DFT results

Hf3ZrS2 in P-3m1; r²SCAN; volume 20 Å³/atom
ordered In₀.₂₅Ga₀.₂₅Al₀.₅P in P-42m, tetragonal, +2.4% uniaxial deformation along [001]; PET-OMAD-S (machine-learned potential) (remark: without LO-TO splitting); highest phonon wavenumber at q = 0 (without LO–TO splitting) 410 cm⁻¹
M'-yttrium tantalate in P2/c, monoclinic, (100)-plane biaxial strain: +2%, cell clamped out of plane; CHGNet 0.3.0 (machine-learned potential); energy difference ΔE with respect to the unstrained lattice 8.223 meV atom⁻¹; average in-plane stress (σxx + σyy)/2 (tensile > 0) 5.194 GPa
ZrRuFePb in F-43m, cubic, in the unit cell of ZrRuFeSn; r²SCAN; lowest Γ-point phonon frequency excluding acoustic modes (imaginary reported as negative) 175.4 cm⁻¹
CsOsF₆ (cesium hexafluoroosmate(V)) in R-3, rhombohedral; r2SCAN+D3(BJ)-ATM; highest spin magnetic moment among all atomic sites 1.674 μ_B
Ti2FeH2 in I4/mmm; OFR2; enthalpy of formation -0.4 eV per atom
NbP₂ (niobium diphosphide) in C2/m, monoclinic; PBEsol (remark: without LO-TO splitting); highest phonon wavenumber at q = 0 (without LO–TO splitting) 437 cm⁻¹
PtTe₂ (platinum ditelluride) in P-3m1, trigonal; vdW-DF2 (remark: without LO-TO splitting); highest phonon wavenumber at q = 0 (without LO–TO splitting) 143 cm⁻¹
MgHgBeS₃ in Imm2, orthorhombic, (001) biaxial strain, ε = -3%; r²SCAN; volume 20 Å³/atom
Li2GeSiS4 in Fmm2; LDA; volume 19 Å³/atom
AuTlBr₄ in C2/m, monoclinic, (010) biaxial strain, ε = -2.25%; rVV10; lowest Γ-point phonon frequency excluding acoustic modes (imaginary reported as negative) 38.50 cm⁻¹
ordered In₀.₅Ga₀.₅N in R-3m, rhombohedral; PBEsol; lowest Γ-point phonon frequency excluding acoustic modes (imaginary reported as negative) 128.8 cm⁻¹; mean phonon thermal conductivity κph at a temperature of 300 K 4.959 W/(m K); κL perpendicular to c at room temperature 4.745 W/(m K); lattice contribution to the c-axis thermal conductivity at room temperature 5.388 W/(m K); orientation-averaged phonon thermal conductivity at room temperature for isotopically pure material 4.967 W/(m K)
PtSi3C3Sn in Pm; PBEsol (remark: without LO-TO splitting); highest phonon wavenumber at q = 0 (without LO–TO splitting) 757 cm⁻¹
Si₅C₃ in R3m, rhombohedral, +2% uniaxial deformation along [0001]; HSE12s; DOS within ~0.2 eV of EF 0.170 states/eV per atom
ordered KLiSe₀.₅Te₀.₅ in P4mm, tetragonal; HSE06; calculated direct gap Eg,dir 3.243 eV
bismuthinite (bismuth sulfide); r2SCAN+D3(BJ); volume 25 Å³/atom [experiment: volume 25.11 Å³/atom (diffraction)]
Zn₃S₂Se in P6₃mc, hexagonal; HISS; calculated direct gap Eg,dir 3.251 eV
ordered ZrTa₀.₅Nb₀.₅Ge in Immm, orthorhombic, (001) biaxial strain, ε = +3%; HSE06 (remark: without LO-TO splitting); highest phonon wavenumber at q = 0 (without LO–TO splitting) 249 cm⁻¹
Cu2MnTiS2Se2 in Fmm2; PET-OMat-S+D3(BJ) (machine-learned potential) (remark: not the ground state); bulk modulus K 76 GPa
Na₂TlPS₄ in I-42m, tetragonal; HSE06; calculated E_gap 3.7 eV
AgAlSnTe₄ in I-4, tetragonal; MACE-MPA-0 (machine-learned potential); volume 35 Å³/atom
TaMoRh₆ in P-6m2, hexagonal; PBEsol; electron-phonon resistivity at 300 K 13 μΩ cm
kesterite CZTS, (001) biaxial strain, ε = -1.2%; PBEsol; energy difference ΔE with respect to the unstrained lattice 1.537 meV atom⁻¹; average in-plane stress (σxx + σyy)/2 (tensile > 0) -1.067 GPa
SrGaAlTe₄ in P4/nbm, tetragonal; optB88-vdW; volume 34 Å³/atom